Q: What does HSE06 hybrid DFT give for rhombohedral lithium antimonate (LiSbO3) in No. 148?
A: The theoretical VBM–CBM gap is 4.9 eV.

Task: estimate the r2SCAN+rVV10 result for tetragonal BaZnAsH in No. 129.
Answer: theoretical VBM–CBM gap 0.5 eV

Q: What does HSEsol give for trigonal barium zincate (BaZnO2) in No. 152?
A: The theoretical VBM–CBM gap is 4.0 eV.

Q: What does r2SCAN+rVV10 give for orthorhombic Sr2Pd2Ge in No. 43?
A: The theoretical VBM–CBM gap is 0.0 eV.

Task: estimate the HSE06 hybrid DFT result for orthorhombic ordered SnSe0.5S0.5 in No. 31.
Answer: theoretical VBM–CBM gap 1.0 eV

Q: What does HSE06 hybrid DFT give for MnSbO4 in P21/c?
A: The theoretical VBM–CBM gap is 1.8 eV.

Q: What does HSE06 hybrid DFT give for SrAl2O4 in P63?
A: The theoretical VBM–CBM gap is 5.8 eV.
In experiments on SrAl2O4 (P21), the band gap is 6.5 eV.

Task: estimate the r2SCAN+U result for monoclinic lithium chromium pyrophosphate (LiCrP2O7) in No. 4.
Answer: theoretical VBM–CBM gap 3.1 eV

Task: estimate the r2SCAN+rVV10 result for KCu2VS4 in Ama2.
Answer: theoretical VBM–CBM gap 1.2 eV

Q: What does DD-RSH-CAM with spin-orbit coupling give for HgCdBe2S4 in I-42m?
A: The theoretical VBM–CBM gap is 3.1 eV.

Q: What does HSE06 hybrid DFT give for InSbSe in Pnma?
A: The theoretical VBM–CBM gap is 1.2 eV.

Task: estimate the HSE06+D3 result for AgZn2InTe4 in I-42m.
Answer: theoretical VBM–CBM gap 1.7 eV

Q: What does r2SCAN meta-GGA give for rhombohedral TbHI2 in No. 160 (remark: 4f levels left out)?
A: The theoretical VBM–CBM gap is 3.3 eV.

Task: estimate the G0W0 with spin-orbit coupling result for rhombohedral InSbTe3 in No. 160.
Answer: theoretical VBM–CBM gap 0.6 eV

Q: What does DD-RSH-CAM with spin-orbit coupling give for ZnAlON in P3m1?
A: The theoretical VBM–CBM gap is 5.0 eV.

Q: What does HSE06 with spin-orbit coupling give for monoclinic Ga5As3Se3 in No. 8?
A: The theoretical VBM–CBM gap is 1.6 eV.
In the lab, Ga2.5As1.5Se1.5 (alloy, sphalerite, F-43m) shows a band gap of 1.6 eV (conductivity and Hall vs temperature).

Task: estimate the HSE06 hybrid DFT result for monoclinic ZnSb2F8 in No. 14.
Answer: theoretical VBM–CBM gap 5.7 eV

Q: What does evGW0 give for cubic Zn3BeSe4 in No. 215?
A: The theoretical VBM–CBM gap is 3.5 eV.

Task: estimate the r2SCAN meta-GGA result for Y2Fe3Al in R-3m.
Answer: theoretical VBM–CBM gap 0.0 eV

Q: What does r2SCANh give for NaErTi2O6 in Pmn21 (remark: 4f levels left out)?
A: The theoretical VBM–CBM gap is 3.8 eV.

Q: What does HSE06 hybrid DFT give for GdInO3 in P63cm?
A: The theoretical VBM–CBM gap is 3.4 eV.

Task: estimate the HSE06 hybrid DFT result for GaAlN2 in Pna21.
Answer: theoretical VBM–CBM gap 4.2 eV

Task: estimate the HSE06 hybrid DFT result for orthorhombic Cs2ZrSe3 in No. 63.
Answer: theoretical VBM–CBM gap 2.2 eV

Q: What does optB86b-vdW give for tetragonal ZrOTe in No. 129?
A: The theoretical VBM–CBM gap is 0.6 eV.